Computed values

Co2In3Ni (P4/mmm) by GGA-PBEsol => lattice parameter a 3.099 Å, c 9.190 Å, mass density 9.803 g/cm3, mean nearest-neighbour distance 2.669 Å
MgZn5Te6 (P3m1) by PBE0@PBE => calculated smallest direct gap 2.921 eV
B2 lanthanum monoantimonide by MS-PBEl => electronic DOS in a window of about ±0.2 eV centered on the Fermi energy 0.716 states/eV per atom, average Fermi velocity 3.508 10⁵ m/s
silver indium ditelluride (I-42d) by HSE06 => volume 34.2 Å3/atom [experimental value: volume = 33.02 Å³/atom (diffraction)]
NaTbTe2 (R-3m) by MACE-MPA-0 (machine-learned potential) => lowest q = 0 optical phonon frequency ν_opt (minus sign if imaginary) 85.92 cm-1
In2IrMg4Ni (P-6m2) by r²SCAN => volume 18.9 Å3/atom
FSmTe (P4/nmm) by SevenNet-l3i5 (machine-learned potential) => lowest q = 0 optical phonon frequency ν_opt (minus sign if imaginary) 65.09 cm-1
Co3NiPt (R3m) by LDA => electronic DOS in a window of about ±0.2 eV centered on the Fermi energy 1.196 states/eV per atom, spin polarisation near the Fermi level -69.72 %, max. atomic spin moment ms 1.689 μ_B
Fe2CoNi5 (Pmmm) by PET-OMat-S (machine-learned potential) => E_form -0.08 eV atom⁻¹
KYV2O7 (P4/mmm) by r²SCAN => max. atomic spin moment ms 0.000 μ_B
CdMg2O4Zn (Pm) by MACE-MPA-0+D3(BJ) (machine-learned potential) => Voigt–Reuss–Hill shear modulus 32.14 GPa, modulus of elasticity (Hill average) 87.99 GPa, νH 0.369, longitudinal wave speed cL in a polycrystal 5.772 km s⁻¹, isotropic aggregate VS 2.630 km s⁻¹, Debye temperature from elastic wave velocities 375.6 K
CCo3Cr3 (Fd-3m) by GGA-PBE => max. atomic spin moment ms 0.930 μ_B
Co3Cu2Ni2 (R3m), under 9 GPa pressure by r²SCAN => volume 10.4 Å3/atom
Co4FeNi5 (P4/mmm), cell parameters taken from Mn5FeCo4 by r²SCAN => stiffness matrix element C44 109.8 GPa, max. atomic spin moment ms 3.184 μ_B
Mo2CrPtN (P4/mmm) by LDA => volume 12.3 Å3/atom
Pb5SnSe6 (P-3m1), +1% biaxial strain in the (11-20) plane by HSE06 => lattice strain perpendicular to the (11-20) planes -0.708 %
magnesium carbodiimide (R-3m), under biaxial strain of -1.5% in the (11-20) plane by r²SCAN (remark: doubtful) => electron band mass 0.95 m0
CN4Si2 (Aea2), -0.5% uniaxial deformation along [010] by GGA-PBEsol => electron band mass 1.02 m0
Fe2Ni9Pb (P4/mmm) by mBEEF => magnetic moment 0.97 μB per atom
Mg4O8SnTi (P-1) by MACE-MPA-0 (machine-learned potential) => volume 12.6 Å3/atom
CaF4In2 (I4/mmm) by HSE06 => calculated energy gap 1.82 eV
Be4HgSeTe4 (Cm), under 4.5 GPa pressure by HSE06 => calculated energy gap 1.52 eV
Be2S7Zn5 (R3m), under biaxial strain of +3% in the (0001) plane by PBEsol+D4 => electron band mass 0.23 m0
Ir2NbRu (P4/mmm) by r²SCAN => electronic DOS in a window of about ±0.2 eV centered on the Fermi energy 0.636 states/eV per atom, average Fermi velocity 5.343 10⁵ m/s, νH 0.256, longitudinal wave speed cL in a polycrystal 5.949 km s⁻¹, isotropic aggregate VS 3.406 km s⁻¹, Debye temperature from elastic wave velocities 459.4 K
Au3Co2Ti3 (P-62m) by WC => electronic DOS in a window of about ±0.2 eV centered on the Fermi energy 0.757 states/eV per atom
Li7O6Ta (R3) by HSE06+BSE => EB of the lowest-lying direct exciton 1.908 eV, energy of the first bright exciton 4.758 eV, refractive index at 589 nm including excitonic effects 1.952
SrCaPd2Al6 (Amm2) by PET-OMat-S (machine-learned potential) => E_form -0.54 eV atom⁻¹
Mo3SSe5 (Cm) by r2SCAN+D3(BJ) => shortest Mo–neighbor distance in the first coordination shell 2.396 Å, distance from molybdenum to the furthest atom in its first coordination sphere 2.533 Å
HfRh4In2Si (P4/mmm) by optB88-vdW => E_form -0.54 eV atom⁻¹
CoCuIn2Ni2 (P3m1) by TM => magnetic moment 0.20 μB per atom
Zn2Al3GaTe8 (C2) by r²SCAN => electron band mass 0.37 m0
BN3Sr2Zn (P4/mmm) by HSE06 => calculated energy gap 0.00 eV